Calculated properties

| Formula | Space group | System | Theory | Computed band gap [eV] | lab value |
|---|---|---|---|---|---|
| HfTaVC2 | C2, #5 | - | HISS+SOC | 0.00 | - |
| tetradymite-type Sb2SeTe2 | - | - | evGW0@r²SCAN | 0.31 | band gap = 0.34 eV (296 K, optical transmission) |
| PtSnS4 | C2/m | - | HSE06+D3(BJ) | 1.79 | - |
| LuMgNO | P4/mmm, #123 | using the LuFeNO cell parameters | r²SCAN | 1.39 | - |
| CaAgBi | F-43m | - | TASK | 0.00 | - |
| BiInTe2 | R-3m | - | HSE03 | 0.00 | - |
| SrCaPt2Ga | Imm2, #44 | biaxially strained by -1% in the (010) plane | r²SCAN | 0.00 | - |
| Ca3NbN3 | Cmcm | - | rVV10 | 0.59 | - |